{"formula": "triclinic AlBrI2", "sg": "P-1", "xc": "HSE06+D3", "average volume per atom [Å³ per atom]": 43.1}
{"formula": "Ag3Al5", "sg": "P-6m2", "xc": "rSCAN", "average volume per atom [Å³ per atom]": 16.4}
{"formula": "tetragonal TiGaSb", "sg": "P4/nmm", "xc": "DFT-LDA", "average volume per atom [Å³ per atom]": 18.2}
{"formula": "Sc6Sn2SiTe3", "sg": "C2/m", "case": "at 1.5 GPa", "xc": "HSE", "average volume per atom [Å³ per atom]": 24.2}
{"formula": "orthorhombic Ta5TiN6", "sg": "Imm2", "xc": "GGA-PBEsol", "average volume per atom [Å³ per atom]": 11.1}
{"formula": "Sr3Cu2AgAs3", "sg": "R32", "xc": "r2SCAN+D3(BJ)", "average volume per atom [Å³ per atom]": 22.9}
{"formula": "rhombohedral NiSnF6", "sg": "R-3", "case": "at 10 GPa", "xc": "HSE", "average volume per atom [Å³ per atom]": 11.2, "observed": "NiSnF6 (R-3) at ambient pressure: volume 13.18 Å³/atom (diffraction)"}
{"formula": "monoclinic RbKO6", "sg": "C2/m", "xc": "r²SCAN", "average volume per atom [Å³ per atom]": 17.0}
{"formula": "orthorhombic Rb2TeS2", "sg": "Cmc21", "case": "+1% biaxial strain in the (001) plane", "xc": "PET-OMAD-S+D3(BJ) (machine-learned potential)", "average volume per atom [Å³ per atom]": 28.7}
{"formula": "Sn2HfGeN4", "sg": "Cm", "xc": "r2SCAN-L", "average volume per atom [Å³ per atom]": 15.5}
{"formula": "trigonal BaSr2ZrAl2O9", "sg": "P-3m1", "xc": "r²SCAN", "average volume per atom [Å³ per atom]": 12.3}
{"formula": "cubic CuRh3Al4", "sg": "Im-3m", "xc": "GGA-PBEsol", "average volume per atom [Å³ per atom]": 13.1}
{"formula": "hexagonal CdO", "sg": "P63/m", "xc": "PET-OMAD-S (machine-learned potential)", "average volume per atom [Å³ per atom]": 19.5, "observed": "CdO (Fm-3m): volume 12.95 Å³/atom (diffraction)"}
{"formula": "AlBN2", "sg": "P3m1", "xc": "TM", "average volume per atom [Å³ per atom]": 8.2}
{"formula": "tetragonal LiIn2SbTe2", "sg": "I-4m2", "xc": "GGA-PBEsol", "average volume per atom [Å³ per atom]": 33.1}
{"formula": "tetragonal MoPd4", "sg": "I4/m", "case": "+2% biaxial strain in the (001) plane", "xc": "DFT-LDA", "average volume per atom [Å³ per atom]": 14.4}
{"formula": "orthorhombic Hf2SiGe", "sg": "Pmn21", "xc": "AM05", "average volume per atom [Å³ per atom]": 17.2}
{"formula": "monoclinic Ba2Ca2Au4As3P", "sg": "Cm", "case": "at 2 GPa", "xc": "GAM", "average volume per atom [Å³ per atom]": 25.0}
{"formula": "tetragonal Na2GeN2", "sg": "I4/mmm", "case": "-1.5% biaxial strain in the (100) plane", "xc": "SOGGA", "average volume per atom [Å³ per atom]": 15.7}
{"formula": "K3MgCoBiO6", "sg": "C2", "xc": "GGA-PBEsol", "average volume per atom [Å³ per atom]": 13.5}
{"formula": "triclinic AlIn3P2AsSb", "sg": "P1", "xc": "PET-OMat-S (machine-learned potential)", "average volume per atom [Å³ per atom]": 27.8}
{"formula": "tetragonal ZrScInAl", "sg": "I4/mmm", "xc": "GGA-PBEsol", "average volume per atom [Å³ per atom]": 20.0}
{"formula": "rhombohedral In2Ga2P3Sb", "sg": "R3m", "xc": "SG4", "average volume per atom [Å³ per atom]": 24.7}
{"formula": "trigonal Sn3Se4Te2", "sg": "P3m1", "case": "at 1 GPa", "xc": "DFT-LDA", "remark": "doubtful: it relaxed to a cell whose proportions differ from the given one's by over 8%", "average volume per atom [Å³ per atom]": 25.2}
{"formula": "rhombohedral CaBi2SnO6", "sg": "R3", "case": "-0.5% uniaxial strain along [11-20]", "xc": "GGA-PBEsol", "average volume per atom [Å³ per atom]": 14.6}
{"formula": "Al5P3Sb2", "sg": "R3m", "case": "-1.5% biaxial strain in the (10-10) plane", "xc": "HISS+SOC", "average volume per atom [Å³ per atom]": 23.1}
{"formula": "tetragonal WMoVCrC2", "sg": "P4mm", "xc": "r²SCAN", "average volume per atom [Å³ per atom]": 11.0}
{"formula": "tetragonal RbCdCl2Br", "sg": "P4/mmm", "xc": "PET-MAD-S 1.6 (machine-learned potential)", "average volume per atom [Å³ per atom]": 29.9}
{"formula": "tetragonal Hg3SeTe2", "sg": "I-4m2", "case": "-2.25% uniaxial strain along [100]", "xc": "GGA-PBEsol", "average volume per atom [Å³ per atom]": 32.4}
{"formula": "CuGeF6", "sg": "P-1", "case": "-1% biaxial strain in the (001) plane", "xc": "SevenNet-0 (machine-learned potential)", "average volume per atom [Å³ per atom]": 12.5}
{"formula": "chalcopyrite MgSiAs2", "sg": "I-42d", "case": "at 2 GPa", "xc": "r²SCAN", "average volume per atom [Å³ per atom]": 22.7}
{"formula": "monoclinic CH2ClF", "sg": "P21", "case": "at 4 GPa", "xc": "PBEsol+D3", "average volume per atom [Å³ per atom]": 9.9, "observed": "CH2ClF (P21) at ambient pressure: volume 13.39 Å³/atom (30 K, diffraction)"}